Simulation summary

formula	symmetry	case	measured	method	remark	V/N [Å3/atom]
FeCo₂Ga	P4/mmm	-	FeCo2Ga (Fm-3m): volume 11.80 Å³/atom (diffraction)	LDA	-	10.9
ordered Ga₀.₅Al₀.₅Sb	Pmm2	-	-	PET-OMAD-S (machine-learned potential)	-	28.8
ZrVMo₂N₄	P3m1	-	-	PBEsol	-	9.9
niobium dioxide	I4₁/amd	-	NbO2 (I41/a): volume 11.69 Å³/atom (diffraction)	vdW-DF3-opt2	-	11.8
MgIn2SeSTe2	Cm	-	-	MACE-MPA-0+D3(BJ) (machine-learned potential)	-	30.9
Y6GeTe3Se2	C2/m	-	-	MACE-MPA-0 (machine-learned potential)	-	27.1
SnGe₂SSe₅	Cm	(001) biaxial strain, ε = +2.4%	-	rev-vdW-DF2	-	24.1
NbAs2	C2/m	-	volume 18.01 Å³/atom (295 K, diffraction)	BEEF-vdW	-	18.5
SrCu₂O₂	I4₁/amd	-	-	PBEsol	-	14.3
SbAlAs₂	P3m1	-	-	rSCAN	-	29.2
wurtzite zinc sulfide	P6₃mc	-	volume 19.81 Å³/atom (diffraction)	r²SCAN+D3(BJ)	-	19.2
NiCo₃Si₈	Cmmm	(001) biaxial strain, ε = -1.6%	-	LDA	-	12.0
Mo₂SnS₆	P3m1	-	-	r²SCAN+D3(BJ)	-	19.3
KCN	Cc	at 0.5 GPa	-	PET-OMAD-S (machine-learned potential)	doubtful: it relaxed to a cell whose proportions differ from the given one's by over 8%	21.8
PdSn₃	Cmce	-	volume 22.45 Å³/atom (diffraction)	PET-OMat-S (machine-learned potential)	-	23.7
LiH₃N₃C₃O₃Cl	R3m	-	volume 11.57 Å³/atom (298 K, diffraction)	LDA	-	10.8
Ca₂La₂Pd₂CuAg	Cm	-	-	r2SCAN	-	25.3
Hf₃Rh₂PtAl₃	P6̄2m	-	-	PBEsol	-	16.9
carbon dioxide	P4₂/mnm	at 1.5 gigapascals	CO2 (Pa-3) at ambient pressure: volume 14.82 Å³/atom (150 K, diffraction)	rVV10	-	12.6
Ti2WMoCo8	P3m1	at 1.5 GPa	-	EAM (force field)	-	12.9
Sc5MnPd4	P4/mmm	no spin	-	r2SCAN	-	17.3
WOCl3	C2/m	-	-	rev-vdW-DF2	-	21.9
lanthanum copper oxyselenide	P4/nmm	-	volume 18.19 Å³/atom (diffraction)	r2SCAN	-	18.1
ordered Mg₃Si₀.₅Ge₁.₅	Cm	-	-	PBEsol	-	19.6